ordered AlP$_{0.25}$As$_{0.75}$ in Amm2 by DFT (r2SCAN) → polycrystalline P-wave velocity 6.463 km s⁻¹, polycrystalline shear wave velocity 3.709 km s⁻¹, Debye temperature derived from elastic moduli 435.9 K
S$_{2}$W, two-dimensional crystal, ε$_{biax}$ = -1.5% in plane by Stillinger-Weber (force field) → strain energy E$_{s}$ 6.426 meV per atom, average in-plane stress (tensile positive) -2.511 N/m
Mo3ReS7Te in Cm, #8 by PBE+D3(BJ) → N(E) within ~0.4 eV of E$_{F}$ 0.232 states/eV per atom
Sn in P63/mmc by PET-OMat-S (machine-learned potential) → Hill shear modulus 18.29 GPa, Young's modulus (Voigt–Reuss–Hill average) 46.69 GPa, elastic modulus C$_{11}$ 61.35 GPa, elastic modulus C$_{12}$ 26.22 GPa, elastic modulus C$_{13}$ 17.35 GPa, elastic modulus C$_{33}$ 68.87 GPa [lab value: Sn (tetragonal, I41/amd): shear modulus 18.4 GPa, Young's modulus 54.3 GPa (polycrystal)]
Co$_{2}$Ni$_{2}$RuSi$_{10}$ in R$\bar{3}$m, biaxially strained by -2% in the (0001) plane by DFT-PBE → average volume per atom 13.1 Å³/atom
Se$_{2}$Sr in I4/mcm, in the unit cell of SrS$_{2}$ by WC → Hill shear modulus 37.66 GPa, Young's modulus (Voigt–Reuss–Hill average) 99.26 GPa, elastic modulus C$_{11}$ 134.5 GPa, elastic modulus C$_{12}$ 95.47 GPa, elastic modulus C$_{13}$ 62.58 GPa
bcc Co by DFT-PBE → N(E) within ~0.2 eV of E$_{F}$ 1.501 states/eV per atom, average electron speed at the Fermi level 3.248 10⁵ m/s, spin polarisation near the Fermi level -80.12 %, highest spin moment of any atom 1.862 μ_B [lab value: Co (Im-3m): ordered moment 1.7 μB (film, for Co)]
BiSn in R$\bar{3}$m by PET-OMat-S (machine-learned potential) → energy per atom referenced to the Cmce structure 49.36 meV per atom
vacancy-ordered double perovskite Cl$_{6}$Cs$_{2}$Sn in Fm$\bar{3}$m, +1.6% [001] uniaxial strain by DFT (LDA) → theoretical minimum direct energy gap 2.183 eV [lab value: unstrained Cl6Cs2Sn (vacancy-ordered double perovskite, Fm-3m): band gap 3.9 eV]
GaAlAsSb in P3m1, +2% biaxial strain in the (0001) plane, other dimensions held by optB88-vdW → theoretical band gap 0.00 eV
GePb$_{7}$ in P$\bar{4}$3m by SCAN → average volume per atom 37.9 Å³/atom
ordered CdSe$_{0.5}$S$_{0.5}$ in F$\bar{4}$3m by HSE06@PBE → theoretical band gap 1.46 eV
polar orthorhombic HfO$_{2}$ in Pca2$_{1}$, biaxially strained by -1.2% in the (001) plane by DFT-PBEsol → average volume per atom 10.7 Å³/atom [lab value: unstrained HfO2 (P21/c): volume 11.53 Å³/atom (diffraction)]
Sn4Ge3 in C2/m, at 2 GPa by DFT-PBE (remark: doubtful) → unit-cell edge length a 13.33 Å, unit cell dimension c 6.683 Å, shortest Ge–neighbor distance in the first coordination shell 2.816 Å, maximum first-shell bond length around germanium 3.620 Å
Ba$_{3}$CrN$_{3}$ in P6$_{3}$/m, at 5 GPa by DFT (LDA) → average volume per atom 20.0 Å³/atom
Ba2Pd4PGe3 in P4mm by PET-OMat-S (machine-learned potential) → lowest q = 0 optical phonon frequency ν$_{opt}$ (minus sign if imaginary) 59.19 cm-1